Simulation summary

Task: estimate the GGA-PBEsol result for Nb<sub>2</sub>ZrHfGe<sub>2</sub> (I4mm).
Answer: formation enthalpy -0.72 eV atom⁻¹

Q: What does LDA give for Al<sub>4</sub>NAs<sub>2</sub>P (R3m)?
A: The volume per atom is 18.4 Å^3/atom.

Task: estimate the HISS result for SnGe5N8 (F-43m).
Answer: calculated band gap 3.88 eV

In experiments on LiNbO3 (R3c), the formation enthalpy is -1338 kJ/mol.
Q: What does LDA give for ferroelectric LiNbO3 (R3c) (remark: doubtful: it includes the strain energy of another functional's geometry)?
A: The formation enthalpy is -2.91 eV atom⁻¹.

Task: estimate the r²SCAN result for CdHg3Zn2Se6 (P3m1) (on the lattice of CdHg3Zn2S6).
Answer: calculated band gap 0.36 eV

Q: What does GGA-PBEsol give for Sn<sub>2</sub>Rh (Fm-3m)?
A: The DOS within ~0.2 eV of E<sub>F</sub> is 0.386 states/eV per atom, the mean Fermi speed is 8.418 10⁵ m/s, the polycrystalline shear modulus in the Voigt-Reuss-Hill approximation is 34.20 GPa, the VRH Young's modulus is 93.33 GPa, the elastic stiffness constant C<sub>11</sub> is 164.9 GPa and the elastic stiffness constant C<sub>12</sub> is 89.60 GPa.

Q: What does HISS give for B2 AlPd ((001) in-plane biaxial strain of +1.2%) (remark: doubtful: the k-mesh, or the interpolation on it, may be too coarse)?
A: The volume per atom is 14.3 Å^3/atom.

Q: What does LDA give for Pt<sub>3</sub>Hf<sub>3</sub>Ge<sub>2</sub>C (I-4m2)?
A: The formation enthalpy is -0.47 eV atom⁻¹.

Q: What does r²SCAN give for NiAs-type ScTe ((11-20) in-plane biaxial strain of +2%)?
A: The DOS within ~0.2 eV of E<sub>F</sub> is 0.807 states/eV per atom, the mean Fermi speed is 2.976 10⁵ m/s, the ΔE vs. the undeformed cell is 7.624 meV atom⁻¹ and the mean in-plane stress (negative in compression) is 2.366 GPa.

Task: estimate the PET-OMAD-S (machine-learned potential) result for Na<sub>3</sub>K<sub>3</sub>Sb<sub>2</sub>AsH<sub>3</sub> (R3).
Answer: polycrystalline shear modulus in the Voigt-Reuss-Hill approximation 7.31 GPa, VRH Young's modulus 18.83 GPa, max. Γ phonon freq. (computed cell) 1891 cm^-1, KNaSbH–KNaAsH mixing energy (P3m1 endmembers as reference) 2.888 meV atom⁻¹, Poisson's ratio from the Hill-averaged bulk and shear moduli 0.289 and longitudinal wave velocity of the polycrystalline aggregate 3.051 km/s

Q: What does LC-ωPBE give for CdCaH<sub>2</sub>O<sub>2</sub>F<sub>2</sub> (Pm)?
A: The calculated direct gap E<sub>g</sub>,dir is 10.71 eV.

Q: What does MACE-MPA-0 (machine-learned potential) give for Al<sub>2</sub>B<sub>3</sub>As<sub>3</sub>Sb<sub>2</sub> (Imm2) (remark: doubtful: it relaxed to a cell whose proportions differ from the given one's by over 8%)?
A: The elastic Debye temperature θ<sub>D</sub> is 323.6 K.

Measurements on PbSr2O4 (Pbam) find an optical gap of 1.75 eV (roughly, at room temperature, by diffuse reflectance, on a powder).
Task: estimate the HSE result for PbSr<sub>2</sub>O<sub>4</sub> (Pbam).
Answer: calculated band gap 2.63 eV

Task: estimate the PET-OMat-S+D3(BJ) (machine-learned potential) result for stannite ZnCu<sub>2</sub>SiTe<sub>4</sub> ((100) biaxial strain, ε<sub>∥</sub> = +2.4%, ε<sub>⊥</sub> = 0).
Answer: ΔE vs. the undeformed cell 10.98 meV atom⁻¹ and mean in-plane stress (negative in compression) 2.672 GPa

Task: estimate the r²SCAN result for PdLaGeP (P4/nmm).
Answer: volume per atom 21.5 Å^3/atom

Task: estimate the r²SCAN result for In<sub>2</sub>Pt<sub>2</sub>CdAl (P-4m2) (remark: without LO-TO splitting).
Answer: ω<sub>max</sub>(Γ) 228 cm^-1

Q: What does r2SCAN+SOC give for Mg4RhCu3 (P4/mmm)?
A: The volume per atom is 15.0 Å^3/atom.

Task: estimate the HSE06+D3 result for CdAt<sub>2</sub> (R-3m) (at 2 gigapascals).
Answer: calculated band gap 2.07 eV

Q: What does GGA-PBEsol give for Ga<sub>4</sub>PAs<sub>2</sub>Sb (I-4)?
A: The transverse sound velocity v<sub>t</sub> of the polycrystalline aggregate is 2.830 km/s and the elastic Debye temperature θ<sub>D</sub> is 327.2 K.

Task: estimate the WC result for AgCu<sub>2</sub>Nb (P4/mmm).
Answer: volume per atom 14.4 Å^3/atom

Q: What does HSE give for Mg<sub>2</sub>Ba<sub>2</sub>As<sub>2</sub>O (I4/mmm)?
A: The calculated band gap is 0.92 eV.

Q: What does optB88-vdW give for InRb<sub>2</sub>CsBr<sub>4</sub> (P2/m)?
A: The m<sub>e</sub>* is 0.62 m₀.

Q: What does HSE12s+SOC give for Cu<sub>2</sub>Ti<sub>3</sub> (I4/mmm)?
A: The DOS within ~0.2 eV of E<sub>F</sub> is 0.791 states/eV per atom.

Q: What does RPA@r2SCAN give for ZrFeIrIn (F-43m)?
A: The formation enthalpy is -0.43 eV atom⁻¹.

Task: estimate the HISS result for SnCoMnTi (F-43m).
Answer: calculated band gap 1.25 eV

Task: estimate the HSE result for PbLaO (P4/nmm) (remark: doubtful).
Answer: DOS within ~0.4 eV of E<sub>F</sub> 0.240 states/eV per atom

Q: What does PET-OMat-S (machine-learned potential) give for Cs3RbN6Br2 (P4)?
A: The polycrystalline shear modulus in the Voigt-Reuss-Hill approximation is 7.52 GPa, the VRH Young's modulus is 19.19 GPa, the elastic stiffness constant C<sub>11</sub> is 28.14 GPa, the elastic stiffness constant C<sub>12</sub> is 17.14 GPa, the elastic stiffness constant C<sub>13</sub> is 1.77 GPa and the elastic stiffness constant C<sub>33</sub> is 32.30 GPa.

Q: What does r²SCAN give for Cu<sub>7</sub>Ge (Fm-3m)?
A: The DOS within ~0.2 eV of E<sub>F</sub> is 0.255 states/eV per atom.

Task: estimate the LDA result for HgZn4Te5 (I-4m2) (at 8 GPa).
Answer: calculated band gap 0.94 eV

Task: estimate the HSE result for Y<sub>2</sub>CaO<sub>4</sub> (Cmcm).
Answer: calculated direct gap E<sub>g</sub>,dir 4.849 eV

Q: What does SevenNet-l3i5 (machine-learned potential) give for Mg2CdZnTe4 (R3m)?
A: The volume per atom is 33.8 Å^3/atom.

Q: What does PBE0-1/3 give for SnInLiTe<sub>3</sub>Se (P1)?
A: The volume per atom is 33.2 Å^3/atom.